DFT results

cubic AlN (space group F-43m) | PBE | orientationally averaged electronic relative permittivity εr,∞ 4.584 | mean long-wavelength refractive index 2.141 | signed birefringence (nε − nω) 0.000; vs lab value: electronic permittivity 4.2 (zinc blende); AlN (P63mc): refractive index 2.15 (infrared)
orthorhombic LiGaAsCl (space group I212121), at 6 GPa | PBEsol (remark: doubtful) | orientationally averaged electronic relative permittivity εr,∞ 7.131
trigonal InGa5P5As (space group P3m1) | PBE (remark: doubtful) | orientationally averaged electronic relative permittivity εr,∞ 11.48
CdGa2Te4 (space group I-4), on the lattice of CdIn2Te4 | PBE (remark: doubtful) | orientationally averaged electronic relative permittivity εr,∞ 9.830 | mean long-wavelength refractive index 3.135; vs lab value: unstrained CdGa2Te4 (I-4): refractive index 3 (spectroscopic ellipsometry)
cubic Ba2ZrTiO6 (space group Fm-3m), at 20 GPa | PBE | orientationally averaged electronic relative permittivity εr,∞ 5.577 | mean long-wavelength refractive index 2.362 | signed birefringence (nε − nω) 0.000
tetragonal ordered ZnTe0.5Se0.5 (space group P-4m2), +1% biaxial strain in the (100) plane, other dimensions held | PBE (remark: doubtful) | orientationally averaged electronic relative permittivity εr,∞ 8.488
β-H2CdO2 | PBEsol+D3(BJ) | orientationally averaged electronic relative permittivity εr,∞ 3.660 | mean long-wavelength refractive index 1.913 | signed birefringence (nε − nω) -0.222; vs lab value: refractive index 1.802 (at 589 nm, middle principal value)
orthorhombic GaAl2PAs2 (space group Imm2), on the lattice of InAl2PAs2 | PBE (remark: doubtful) | orientationally averaged electronic relative permittivity εr,∞ 10.86 | mean long-wavelength refractive index 3.295
tetragonal Ca2ZnN2 (space group I4/mmm), -1.2% uniaxial strain along [110] | PBE (remark: doubtful) | orientationally averaged electronic relative permittivity εr,∞ 6.324 | mean long-wavelength refractive index 2.515
tetragonal Ba2AlTaO6 (space group P4/mmm) | PBEsol (remark: doubtful) | orientationally averaged electronic relative permittivity εr,∞ 4.989 | mean long-wavelength refractive index 2.234
rhombohedral Li7Ag2N3 (space group R-3m) | PBE (remark: doubtful) | orientationally averaged electronic relative permittivity εr,∞ 7.594
trigonal Ga5ScN6 (space group P3m1), on the lattice of Ga5AlN6 | r2SCAN | orientationally averaged electronic relative permittivity εr,∞ 5.577 | mean long-wavelength refractive index 2.361 | signed birefringence (nε − nω) 0.001
zinc-blende GaN (space group F-43m), at 4 GPa | PBEsol | orientationally averaged electronic relative permittivity εr,∞ 5.818; vs lab value: GaN (zinc blende, F-43m) at ambient pressure: electronic permittivity 5.35 (single crystal, 300 K)
orthorhombic CaBr2 (space group Pnnm), on the lattice of CaCl2 | PBEsol | orientationally averaged electronic relative permittivity εr,∞ 3.655 | mean long-wavelength refractive index 1.912
NaCl-type NaI | PBEsol | orientationally averaged electronic relative permittivity εr,∞ 3.471 | mean long-wavelength refractive index 1.863 | signed birefringence (nε − nω) 0.000; vs lab value: electronic permittivity 2.91 (rock-salt, square of optical refractive index), refractive index 1.775 (NaCl type, at 589 nm, 291 K)
hexagonal ordered W0.5Mo0.5Te2 (space group P-6m2) | PBEsol+D3(BJ) (remark: doubtful) | orientationally averaged electronic relative permittivity εr,∞ 18.81 | mean long-wavelength refractive index 4.337